DFT results

Crystal, Space group, System, experiment, Theory, Cell volume per atom [Å³ per atom]
Pt8GeSi7, #8, +1% equibiaxial strain in (010), -, PET-OMAD-S (machine-learned potential), 15.1
Hf2ZrC3, I4/mmm, -, -, PBE, 12.7
cubic perovskite PbSnO3, -, -, PbSnO3 (Fd-3m): volume = 15.39 Å³/atom (diffraction), PBE, 14.0
MnFeO3, #161, pressurized to 12 GPa, -, PBEsol, 8.3
Sn5ZrCr4O15, #35, -, -, PBE+U, 13.3
GaN, -, pressurized to 2.5 GPa, GaN (P63mc) at ambient pressure: volume = 11.52 Å³/atom (diffraction), SevenNet-0 (machine-learned potential), 11.6
Sn3V3P8, #174, pressurized to 1 GPa, -, PBEsol, 21.3
Sr2ZrTiO6, #99, -, -, r2SCAN, 13.2
antifluorite K2PtCl6, Fm-3m, -, "volume = 24.95 Å³/atom (8 K, diffraction)", r2SCAN, 26.0
Ti2PdNiSi4, #6, -, -, PET-OMat-S (machine-learned potential), 14.3
ScCo3B2, #191, -1.5% equibiaxial strain in (11-20), unstrained ScCo3B2 (P6/mmm): volume = 10.27 Å³/atom (diffraction), PBE, 10.0
β-PtI2, -, -, -, LDA, 28.4
NiAl2, #139, -, -, LDA, 12.8
TaTi3Si2Ge2, #47, -3% equibiaxial strain in (100), -, MACE-MPA-0 (machine-learned potential), 15.4
SrPbZrHfO6, I-4, -, -, PBE, 14.2
Te2MoO9, #123, -, -, PET-MAD-S 1.6 (machine-learned potential), 13.6
westerveldite (FeAs), -, -1.5% equibiaxial strain in (100), unstrained FeAs (Pnma): volume = 13.81 Å³/atom (diffraction), SevenNet-l3i5 (machine-learned potential), 13.3
Pb3Se2Te, #164, -1.5% equibiaxial strain in (0001), -, GFN1-xTB (tight binding), 27.1
Mg4As2Se, #187, -, -, PBEsol, 27.1
Ta, Fm-3m, -, Ta (P-421m): volume = 18.41 Å³/atom (diffraction), PBEsol, 18.3
InMgBiH6, #156, -, -, r2SCAN, 15.2
Cs2CuInI6, #225, pressurized to 4 GPa, -, PBE+D3, 35.7
Co3Cu, C2/m, -, -, BLYP, 11.6
CdSnMgO3, #99, -, -, PBE+D3(BJ), 14.1
Cs2CdZnO3, #7, +3% equibiaxial strain in (100), -, SevenNet-l3i5+D3(BJ) (machine-learned potential), 19.8
Sn2Ge3Te5, C2/m, +1.5% biaxial strain in the (001) plane, -, rev-vdW-DF2, 30.9
SnSi2O6, #5, pressurized to 6 GPa, -, PET-OMat-S (machine-learned potential), 12.7
SnPbZrNbO6, Imm2, +3% uniaxial strain along [100], -, r2SCAN, 14.2
TaWTiN3, #189, -, -, MACE-MPA-0 (machine-learned potential), 10.5
InBN2, #8, -, -, PBE, 10.4
TaMoC2, #166, +3.6% equibiaxial strain in (10-10), -, PET-OMat-S (machine-learned potential), 11.3
Sr2TiNbO6, #225, under uniaxial strain of +1% in the [110] direction, -, PET-MAD-S 1.6 (machine-learned potential), 12.6